MACE-MPA-0 (machine-learned potential) gives Ni3PtRuCo3 (Fmmm, #69) (remark: without LO-TO splitting) a highest optical phonon frequency at Γ of 246 cm⁻¹. r²SCAN gives Co2B (I4/mcm, #140) ([110] axis strained by +1%, remaining dimensions unchanged) an electronic density of states near the Fermi level (within about 0.2 eV) of 0.580 states/eV per atom, a spin polarisation near the Fermi level of -65.81 % and a largest atomic spin magnetic moment of 1.477 Bohr magnetons. As measured, unstrained Co2B (I4/mcm) has an ordered moment of 0.764 μB (for Co, saturation magnetization). LDA predicts that NpSi2 (C2/c, #15) (+4.5% biaxial strain parallel to (001), zero out-of-plane strain) has a computed E_g of 0.00 eV. Tersoff (force field) predicts that ordered Ge0.125Si0.875 (Cm, #8) ((010) biaxial strain, ε = -1.6%) has a volume per atom of 19.9 Å3/atom. PBEsol+DMFT gives Pd2Ni2Co (I4/mmm, #139) a largest local d moment surviving at long times in the paramagnet of 1.557 Bohr magnetons, a largest equal-time local magnetic moment of any d shell of 1.875 Bohr magnetons and a quasi-particle mass in units of the bare band mass of 3.401. WC gives MoO2 (Pa-3, #205) (at the lattice parameters of RuO2) an electronic density of states near the Fermi level (within about 0.4 eV) of 0.600 states/eV per atom, a spin polarisation near the Fermi level of 18.87 % and a largest atomic spin magnetic moment of 1.338 Bohr magnetons. PET-MAD-S 1.6 (machine-learned potential) predicts that rutile-type TaO2 (uniaxial [100] strain of +1.5%) has an E_strained − E_unstrained of 1.303 meV/atom and an axial stress under uniaxial loading (tensile positive) of 2.354 GPa. r²SCAN gives Cd2SnPbSe4 (R3m, #160) a volume per atom of 25.6 Å3/atom. PET-OMat-S (machine-learned potential) gives Sc2N (P63mc, #186) (remark: without LO-TO splitting) a highest optical phonon frequency at Γ of 456 cm⁻¹. r²SCAN+rVV10 predicts that Tl2Te5 (Cmc21) has an E_f of -0.08 eV atom⁻¹. MACE-MPA-0 (machine-learned potential) predicts that Au3Co2Ti3 (P-62m, #189) has a softest optical mode frequency at q = 0 (negative if unstable) of 72.46 cm⁻¹. r²SCAN gives SnZnCu2S4 (Ama2, #40) (uniaxial [100] strain of +1.6%) a maximum distance from S to its first-shell neighbors of 2.527 angstrom and a strain averaged over the two transverse directions of -0.563 %. MS2 gives GaRhCr (P3m1, #156) (remark: doubtful: it includes the strain energy of another functional's geometry) an E_f of -0.27 eV atom⁻¹. r²SCAN gives TiHfMgO5 (Cmc21, #36) ((001) biaxial strain, ε = +2.4%) a volume per atom of 12.6 Å3/atom. r²SCAN predicts that Rh3IrMo12 (Fm-3, #202) has a volume per atom of 15.3 Å3/atom. PET-OMat-S (machine-learned potential) gives Co2NbMg (Fm-3m, #225) a softest optical mode frequency at q = 0 (negative if unstable) of 192.5 cm⁻¹. HSE06 gives La2YMn4Sn4 (Immm) (at 6 GPa) (remark: not the ground state) an electronic density of states near the Fermi level (within about 0.4 eV) of 0.515 states/eV per atom, a spin polarisation near the Fermi level of -63.32 % and a largest atomic spin magnetic moment of 4.316 Bohr magnetons. r²SCAN+D3(BJ) gives PbCa2Cl6 (P-31c, #163) an effective mass of electrons of 2.82 m₀. PBEsol predicts that ZnGaSnSb3 (Imm2) has a volume per atom of 30.3 Å3/atom. HSE06 gives MoPbF6 (R-3m, #166) a largest atomic spin magnetic moment of 1.748 Bohr magnetons. PBEsol gives monoclinic HfO2 (P21/c) (-2.25% biaxial strain in the (001) plane, other dimensions held) a softest optical mode frequency at q = 0 (negative if unstable) of 121.8 cm⁻¹, an ε_∞ (isotropic average) of 4.925 and an isotropically averaged refractive index n(λ → ∞) of 2.219. Experiment gives HfO2 (monoclinic, P21/c) a refractive index of 2.03 (film, at 550 nm, spectroscopic ellipsometry). Experiment gives unstrained HfO2 (phase not stated) an electronic permittivity of 4 (refractive index squared). r²SCAN predicts that Sn3Pd8 (C2/m, #12) has an E_f of -0.48 eV atom⁻¹. r²SCAN+D3(BJ) predicts that Y2SSe2 (R3m, #160) (at the lattice parameters of Bi2SSe2) has a computed smallest direct gap of 3.005 eV. EAM (force field) predicts that Ni2Cu4Au (P-1, #2) has a G_Hill of 37.41 GPa, a Young's modulus (Voigt–Reuss–Hill average) of 100.1 GPa, a VRH Poisson's ratio of 0.338, a speed of sound (longitudinal, polycrystalline) of 3.730 km/s, a S-wave velocity of the polycrystalline material of 1.845 km/s and a Debye temperature from elastic constants of 267.3 K. PBEsol predicts that Sn2Rh (I4/mcm, #140) ((110) biaxial strain, ε = -2%) has a volume per atom of 18.9 Å3/atom. As measured, unstrained Sn2Rh (I4/mcm) has a volume of 19.37 Å³/atom (diffraction). PBEsol gives ScLu3Sb4 (Pm-3m, #221) ([111] axis strained by +3%, remaining dimensions unchanged) a computed E_g of 0.00 eV. optB88-vdW predicts that TiW2Al5 (P4/mmm) (-0.5% uniaxial strain along [110]) has an electronic density of states near the Fermi level (within about 0.2 eV) of 0.611 states/eV per atom. TASK gives Zn3BeTe3S (R3m, #160) an effective mass of electrons of 0.28 m₀. r²SCAN predicts that Ru2NiCuAl2 (P4mm) (at 10 GPa) has a relative change in volume ΔV/V_0 of -4.269 %. PBEsol predicts that GaKS2 (C2, #5) has an E_f of -1.00 eV atom⁻¹. PBEsol+DMFT gives Sr3NiAs2O9 (P-3m1) (on the lattice of Sr3NiSb2O9) a largest local d moment surviving at long times in the paramagnet of 1.871 Bohr magnetons and a largest equal-time local magnetic moment of any d shell of 1.906 Bohr magnetons. r²SCAN predicts that Al4V5 (I4/mmm, #139) (+1% biaxial strain parallel to (110), zero out-of-plane strain) has an electronic density of states near the Fermi level (within about 0.2 eV) of 0.532 states/eV per atom and a ⟨σ_∥⟩ (tension positive) of 3.336 GPa.